First-principles data

Compound & Space group & System & Method & Remark & Result & experiment \\
\hline
Cd2GeSiO6 & R3 & +0.8% uniaxial strain along [0001] & HSE06 & - & calculated band gap 3.74 eV & - \\
W2Ag & Fmmm & -0.75% uniaxial strain along [100] & PET-OMAD-S (machine-learned potential) & - & volume 16.0 Å³/atom & - \\
CsCuO & I4/mmm & - & mBJ & doubtful & hole mass (harmonic mean over directions) 2.086 m_e & - \\
Zn2Cd4SeTe5 & Pmm2 & - & PBEsol & - & transverse speed of sound in a polycrystal 1.711 km/s; elastic Debye temperature 181.9 K & - \\
Si7C6Ge & R3m & at 3 GPa & rev-vdW-DF2 & - & change in volume -2.095 % & - \\
scandium monosilicate (Sc2SiO5) & Cmc2_1 & - & PBE & - & volume 11.7 Å³/atom & - \\
NiAg2 & Immm & - & LDA & - & volume 14.0 Å³/atom & - \\
Bi3SbSe3Te3 & Pm & - & PBE+rVV10L & doubtful: it includes the strain energy of another functional's geometry & energy of formation -0.26 eV/atom & - \\
Hf3ZrO8 & P-4m2 & - & PBE & - & volume 11.3 Å³/atom & - \\
clinopyroxene MgGeO3 & C2/c & +3.6% uniaxial strain along [001] & r2SCAN & - & hole mass (harmonic mean over directions) 2.071 m_e & - \\
Ga2SeS & P3m1 & - & HSE06@PBE & - & calculated smallest direct gap 1.754 eV & - \\
CuPt-type InGaP2 & - & - & LDA & - & calculated smallest direct gap 0.689 eV & band gap 1.8 eV (CuPt-ordered, 298 K, approximate, spontaneously ordered sample) \\
In4Ga4SSe7 & Pm & -1.2% uniaxial strain along [010] & r²SCAN+D3(BJ) & - & mean electron mass 0.15 m_e & - \\
InAlBN3 & Cm & - & PET-OMAD-S+D3(BJ) (machine-learned potential) & - & shear modulus (Hill average) 94.30 GPa; Young's modulus (Hill average) 246.6 GPa; Poisson's ratio (Hill average) 0.308; longitudinal speed of sound in a polycrystal 7.900 km/s; transverse speed of sound in a polycrystal 4.164 km/s; elastic Debye temperature 645.4 K & - \\
Ta3Nb3Ge2 & R32 & +0.75% uniaxial strain along [0001] & PET-OMAD-S (machine-learned potential) & - & energy relative to the unstrained cell 0.466 meV/atom; uniaxial stress, positive in tension 1.178 GPa & - \\
NbCoAl2 & P4/mmm & no spin & PBEsol & - & calculated band gap 0.00 eV & - \\
gold monobromide (AuBr) & I4_1/amd & at 6 GPa & PBE & - & lattice constant a 6.548 Å; density 9.366 g/cm³; change in volume -24.77 % & AuBr (I41/amd) at ambient pressure: a = 6.94, c = 9.252 Å (diffraction); AuBr (tetragonal) at ambient pressure: density 8.2 g/cm³ (298 K) \\
anatase-type zirconium oxide & I4_1/amd & - & HSE06@PBE & - & calculated smallest direct gap 6.062 eV & ZrO2 (monoclinic, P21/c): smallest direct gap 5.3 eV (electron energy loss spectroscopy) \\
PtAgCu & Imm2 & at 3 GPa & rSCAN & - & volume 14.5 Å³/atom & - \\
lead dibromide (PbBr2) & P-3m1 & - & HSE06 & - & calculated band gap 3.30 eV & PbBr2 (Pnma): band gap 4.23 eV (from exciton spectrum) \\
FeRhNi2 & F-43m & on the lattice of FeCoNi2 & PBEsol & - & density of states within about 0.2 eV of the Fermi level 1.226 states/eV per atom; mean Fermi velocity 2.195 10⁵ m/s; spin polarisation near the Fermi level 3.05 %; largest spin moment on one atom 2.659 μB & - \\
HfGeO4 & P-421m & - & PBE & - & energy of formation -2.44 eV/atom & - \\
CdHgS2 & P3m1 & +1% uniaxial strain along [11-20] & PBEsol & - & lattice constant a 4.142 Å; lattice constant c 13.49 Å; density 6.205 g/cm³; mean distance to the nearest neighbour 2.537 Å; shortest distance from S to its first shell of neighbours 2.530 Å; longest distance from S to its first shell of neighbours 2.554 Å & - \\
wurtzite aluminium antimonide & - & - & r²SCAN+D3(BJ)-ATM+SOC & - & volume 29.1 Å³/atom & AlSb (F-43m): volume 28.86 Å³/atom (diffraction) \\
InGa2AlP4 & P-4m2 & +4.5% uniaxial strain along [001] & PET-OMat-S (machine-learned potential) & - & energy relative to the unstrained cell 11.56 meV/atom; uniaxial stress, positive in tension 3.874 GPa & - \\
In2GaP2As & P-3m1 & - & PW91 & - & density of states within about 0.2 eV of the Fermi level 0.453 states/eV per atom & - \\
rock-salt rubidium hydride & Fm-3m & +1.5% biaxial strain in the (001) plane & PBEsol & - & mean electron mass 0.46 m_e & - \\
InBN2 & R3m & - & revPBE & - & mean electron mass 0.16 m_e & - \\
InAlP2 & P-4m2 & +0.5% uniaxial strain along [110] & PBEsol & - & calculated band gap 1.46 eV & In0.5Al0.5P (zincblende random alloy, F-43m): smallest direct gap 2.6 eV (film, low-temperature optical absorption) \\
Zr10Al6O & P-31m & -3.6% biaxial strain in the (11-20) plane & r2SCAN & - & density of states within about 0.4 eV of the Fermi level 0.734 states/eV per atom & - \\
IrCo2Ga3 & P4/mmm & at 9 GPa & r2SCAN & - & calculated band gap 0.00 eV & - \\
Pb2CdSe3 & P-3m1 & - & PBE & doubtful & mean electron mass 0.23 m_e & - \\